Simulation summary

| compound | symmetry | theory | remark | result | lab value |
|---|---|---|---|---|---|
| cobalt iron fluoride (Co₂FeF₆) | C2/m, no. 12 | DFT-HSE06 | - | calculated direct gap E_g^dir 3.62 eV | - |
| rubidium lithium hafnium oxide (Rb₂Li₂HfO₄) | C2/m, no. 12 | DFT-HSE06 | - | calculated direct gap E_g^dir 5.56 eV; calculated fundamental gap including spin–orbit effects 5.38 eV; calculated minimum direct band gap with spin-orbit coupling 5.56 eV | - |
| 2H-MoSe2 | P63/mmc | DFT-HSE06 | - | calculated direct gap E_g^dir 1.82 eV; calculated fundamental gap including spin–orbit effects 1.38 eV | smallest direct gap = 1.42 eV (bulk), band gap = 1.1 eV (indirect) |
| C₅H₁₂N₂S | C2/c, no. 15 | DFT-HSE06 | - | calculated direct gap E_g^dir 4.36 eV; calculated fundamental gap including spin–orbit effects 4.23 eV | - |
| VRhSn | F-43m | DFT-HSE06 | - | calculated direct gap E_g^dir 1.67 eV; calculated fundamental gap including spin–orbit effects 1.28 eV; calculated minimum direct band gap with spin-orbit coupling 1.53 eV | - |
| C₁₀H₂₆Cl₂MgN₆O₈ | P1̄, no. 2 | DFT-HSE06 | - | calculated direct gap E_g^dir 4.62 eV; calculated fundamental gap including spin–orbit effects 4.51 eV | - |
| AST zeolite silica | Fm3̄m, no. 225 | DFT-HSE06 | - | calculated direct gap E_g^dir 7.28 eV; calculated fundamental gap including spin–orbit effects 7.28 eV | SiO2 (P42/mnm): optical gap = 8.75 eV (single crystal, 290 K, optical absorption threshold); SiO2 (amorphous, fused silica): band gap = 9.0 eV (298 K) |
| Cs4SrNp3O12 | Im-3m | DFT-HSE06 | - | calculated direct gap E_g^dir 3.27 eV | - |
| Rb₂VTe₂S | P1̄, no. 2 | DFT-HSE06 | - | calculated direct gap E_g^dir 1.99 eV; calculated fundamental gap including spin–orbit effects 1.81 eV; calculated minimum direct band gap with spin-orbit coupling 1.92 eV | - |
| barium copper vanadium fluoride (Ba₂Cu₂VF₁₂) | P1̄, no. 2 | r2SCAN+U | - | calculated direct gap E_g^dir 1.56 eV | - |
| KCuP2Se5 | P21/c | DFT-HSE06 | - | calculated direct gap E_g^dir 2.33 eV; calculated fundamental gap including spin–orbit effects 2.32 eV | - |
| C11H14O2S | P21 | DFT-HSE06 | - | calculated direct gap E_g^dir 5.06 eV; calculated fundamental gap including spin–orbit effects 5.02 eV | - |
| magnesium cadmium selenide (MgCdSe₂) | P3m1, no. 156 | DFT-HSE06 | - | calculated direct gap E_g^dir 2.00 eV; calculated fundamental gap including spin–orbit effects 1.86 eV; calculated minimum direct band gap with spin-orbit coupling 1.86 eV | - |
| C7H6CuMo2N4O7 | P-1 | r2SCAN+rVV10 | - | calculated direct gap E_g^dir 1.83 eV | - |
| cesium yttrium silver sulfide (CsY₂Ag₃S₅) | Cmcm, no. 63 | DFT-HSE06 | - | calculated direct gap E_g^dir 2.59 eV; calculated fundamental gap including spin–orbit effects 2.59 eV | - |
| paraelectric tin thiohypodiphosphate | - | GW (G₀W₀@r2SCAN) | - | calculated direct gap E_g^dir 2.98 eV; VBM quasiparticle weight Z 0.77; quasiparticle weight at the conduction band minimum 0.79; calculated fundamental gap including spin–orbit effects 2.79 eV; calculated minimum direct band gap with spin-orbit coupling 2.95 eV | - |
| strontium peroxide | Immm, no. 71 | DFT-r2SCAN | - | calculated direct gap E_g^dir 2.81 eV | - |
| BaHo2CuO5 | Pnma | DFT-HSE06 | 4f levels left out | calculated direct gap E_g^dir 3.75 eV | - |
| AgIBr₂ | C2/m, no. 12 | DFT-HSE06 | - | calculated direct gap E_g^dir 1.39 eV; calculated fundamental gap including spin–orbit effects 1.31 eV; calculated minimum direct band gap with spin-orbit coupling 1.36 eV | - |
| Ba₃Se₂Br₂ | C2/m, no. 12 | DFT-HSE06 | - | calculated direct gap E_g^dir 3.69 eV; calculated fundamental gap including spin–orbit effects 3.39 eV | - |
| copper magnesium oxide (CuMgO₂) | P2₁/m, no. 11 | DFT-HSE06 | - | calculated direct gap E_g^dir 3.57 eV | - |
| Tl₂PbSiTe₄ | I4̄2m, no. 121 | DFT-HSE06 | - | calculated direct gap E_g^dir 1.18 eV; calculated fundamental gap including spin–orbit effects 0.53 eV; calculated minimum direct band gap with spin-orbit coupling 0.67 eV | - |
| calcium bismuth oxide (CaBi₂O₄) | Imma, no. 74 | DFT-HSE06 | - | calculated direct gap E_g^dir 2.59 eV; calculated fundamental gap including spin–orbit effects 1.94 eV; calculated minimum direct band gap with spin-orbit coupling 2.18 eV | - |
| C₇H₁₃BCl₃NTi | P2₁, no. 4 | DFT-HSE06 | - | calculated direct gap E_g^dir 3.01 eV; calculated fundamental gap including spin–orbit effects 2.99 eV | - |
| Nb₂WO₇F | Cmmm, no. 65 | DFT-HSE06 | - | calculated direct gap E_g^dir 0.33 eV | - |
| gallium fluoride | Pm3̄m, no. 221 | DFT-HSE06 | - | calculated direct gap E_g^dir 7.83 eV; calculated fundamental gap including spin–orbit effects 7.09 eV | GaF3 (R-3c): band gap = 9.8 eV; GaF3 (rhombohedral, R-3c): band gap = 9.6 eV |
| NaCaBr3 | R-3 | DFT-HSE06 | - | calculated direct gap E_g^dir 5.86 eV; calculated fundamental gap including spin–orbit effects 5.71 eV; calculated minimum direct band gap with spin-orbit coupling 5.71 eV | - |
| FrRb3H4 | I4/mmm | r2SCAN+rVV10 | - | calculated direct gap E_g^dir 2.59 eV; calculated fundamental gap including spin–orbit effects 2.53 eV; calculated minimum direct band gap with spin-orbit coupling 2.53 eV | - |
| strontium gallium selenide (SrGa₄Se₇) | Pmn2₁, no. 31 | DFT-HSE06 | - | calculated direct gap E_g^dir 2.77 eV; calculated fundamental gap including spin–orbit effects 2.71 eV | - |
| lithium technetium hydride (Li₄TcH₆) | C2/c, no. 15 | DFT-HSE06 | - | calculated direct gap E_g^dir 1.61 eV | - |
| cesium copper bromide (Cs₃Cu₂Br₅) | Pnma, no. 62 | DFT-HSE06 | - | calculated direct gap E_g^dir 3.89 eV; calculated fundamental gap including spin–orbit effects 3.87 eV | - |
| SrGeMoO₅ | C2/c, no. 15 | DFT-HSE06 | - | calculated direct gap E_g^dir 1.29 eV | - |